With DFT (PBEsol), we obtain for Ta3C (Cmcm) an average DOS within approximately ±0.2 eV of the Fermi level of 0.483 states/eV per atom.

With HSE06 hybrid DFT, we obtain for Sr2CuMnO3Se (P4/nmm) a calculated band gap of 0.00 eV.

With r2SCAN meta-GGA, we obtain for Al3GaN3P (P1) a formation enthalpy of -1.02 eV/atom.

With DFT (PBEsol), we obtain for Ir4AgCu (Amm2) a min. optical phonon freq. at Γ (imag. as negative) of 78.97 cm⁻¹.

Calculations on Sr2MgBN3 (P4/mmm) with MACE-MPA-0 (machine-learned potential) yield a formation enthalpy of -0.80 eV/atom.

Calculations on Fe9CoPt2 (C2/m) ((001)-plane biaxial strain: +1.5%) with DFT (PBEsol) yield a V/N of 12.2 Å³/atom.

With HSE06+D3, we obtain for ordered In0.5Ga0.5Cl3 (C2) a calculated band gap of 5.17 eV.

Calculations on Pb7Se3Te4 (R-3m) (R-3m ordering, 29% unlike pairs) with vdW-DF-C09 (remark: doubtful: it includes the strain energy of another functional's geometry) yield a total energy with respect to the R3m-ordered phase of -0.029 meV atom⁻¹.

With r2SCAN+rVV10, we obtain for Pt3Cu4Sn (C2/m) an average DOS within approximately ±0.2 eV of the Fermi level of 0.311 states/eV per atom.

With DFT (PBEsol), we obtain for Rb2AgLuF6 (Fm-3m) a m_e* of 0.50 mₑ.

Calculations on Ti4V5 (I4/mmm) with r2SCAN+D3(BJ) (remark: doubtful: the cells may be in different spin or electronic states, so their differences needn't come from the stated change) yield an average DOS within approximately ±0.2 eV of the Fermi level of 1.837 states/eV per atom.

Experiment gives ZrO2 (phase not stated) a static permittivity of 25. With DFT (PBEsol), we obtain for ferroelectric orthorhombic ZrO2 a static dielectric constant ε_0 of 25.9.

With DFT-LDA, we obtain for Hf5VC6 (C2/m) an average DOS within approximately ±0.4 eV of the Fermi level of 0.283 states/eV per atom.

With HSE06 hybrid DFT, we obtain for SrBi2PbO6 (R3) a calculated band gap of 3.03 eV.

With SCAN+rVV10, we obtain for ZnMoN2 (P-3m1) (remark: doubtful: it includes the strain energy of another functional's geometry) a total energy with respect to the P63/mmc-ordered phase of 323.3 meV atom⁻¹.

With sX-LDA, we obtain for Ba2HgMoO6 (Fm-3m) a calculated band gap of 3.41 eV.

With r2SCAN meta-GGA, we obtain for Pb2RuTaO6 (P4/mmm) (-1% biaxial strain in the (110) plane) a net spin moment of 0.10 μ_B/atom.

Calculations on BaMoF6 (R-3) with r2SCAN meta-GGA yield a degree of spin polarisation around E_F of 100 % and a largest on-site spin moment of 1.723 μB.

Experimentally, C17H13F3O5S (P-1) at ambient pressure has a volume of 10.85 Å³/atom (273 K, diffraction). With r2SCAN+D3(BJ), we obtain for C17H13F3O5S (P-1) (at p = 2 GPa) a V/N of 9.0 Å³/atom.

With MACE-MPA-0 (machine-learned potential), we obtain for ScInAl2N4 (Cmmm) (at p = 6 GPa) a V/N of 10.3 Å³/atom.

With HSE06 hybrid DFT, we obtain for MoRuIrO6 (P-3m1) (P-3m1 ordering, 0% unlike pairs) a calculated band gap of 0.00 eV.

With r2SCAN meta-GGA, we obtain for Ti2Al3Ru3 (R-3m) an average DOS within approximately ±0.4 eV of the Fermi level of 0.773 states/eV per atom, a VRH shear modulus G of 69.51 GPa, an isotropic Young's modulus in the Voigt–Reuss–Hill (VRH) scheme of 183.5 GPa, a c11 of 278.1 GPa, a c12 of 124.3 GPa and a c13 of 101.5 GPa.

With DFT (PBEsol), we obtain for Hf2Nb2WC5 (R3m) (+0.8% biaxial strain in the (0001) plane) a V/N of 11.4 Å³/atom.

Calculations on AlB2-type BaGa2 (P6/mmm) with r2SCAN meta-GGA yield a V/N of 29.1 Å³/atom.